{"formula": "CoPt", "sg": "Pmma, no. 51", "xc": "LDA", "magnetic moment [μB per atom]": 1.15, "experimental value": "CoPt (P4/mmm): saturation moment per atom = 1.2 μB (magnetization)"}
{"formula": "BiVSe4", "sg": "P3m1, no. 156", "xc": "r²SCAN+rVV10", "magnetic moment [μB per atom]": 0.18}
{"formula": "SbVBi2I2", "sg": "P-6m2, no. 187", "case": "lattice parameters set to SbTaBi2I2 values", "xc": "PBE+D3(BJ)", "magnetic moment [μB per atom]": 0.37}
{"formula": "MoPI", "sg": "P-6m2, no. 187", "xc": "RPBE", "magnetic moment [μB per atom]": 0.32}
{"formula": "Mn9InGa2", "sg": "P-62m", "xc": "LDA", "magnetic moment [μB per atom]": 0.28}
{"formula": "CrAlO2Cl2", "sg": "Pmm2", "case": "+1.5% uniaxial strain along [010]", "xc": "PBE", "magnetic moment [μB per atom]": 0.50}
{"formula": "Fe6GaIn", "sg": "P4/mmm, no. 123", "case": "under 10 GPa", "xc": "PBEsol", "magnetic moment [μB per atom]": 1.71}
{"formula": "HfNi2", "sg": "Fd-3m", "case": "on the lattice of HfZn2", "xc": "PBEsol", "magnetic moment [μB per atom]": 0.00}
{"formula": "VNbO4", "sg": "Cmmm, no. 65", "xc": "r²SCAN", "magnetic moment [μB per atom]": 0.32}
{"formula": "VTaO4", "sg": "Cmc21, no. 36", "case": "under 10 GPa", "xc": "WC", "magnetic moment [μB per atom]": 0.33}
{"formula": "RhCo", "sg": "Imma, no. 74", "xc": "PBEsol", "magnetic moment [μB per atom]": 1.08}
{"formula": "NaTiSSe", "sg": "Pmm2", "case": "+3% biaxial strain in the (001) plane, other dimensions held", "xc": "r²SCAN", "magnetic moment [μB per atom]": 0.25}
{"formula": "VPtPd12Al12", "sg": "R-3, no. 148", "xc": "PBE", "magnetic moment [μB per atom]": 0.08}
{"formula": "CrSnTe3", "case": "sheet", "xc": "HSE03", "magnetic moment [μB per atom]": 0.60}
{"formula": "Ru3Co3Al2", "sg": "P-6m2, no. 187", "xc": "vdW-DF2", "magnetic moment [μB per atom]": 0.73}
{"formula": "MoNi2Sn", "sg": "Fm-3m, no. 225", "xc": "LDA (VWN)", "magnetic moment [μB per atom]": 0.16}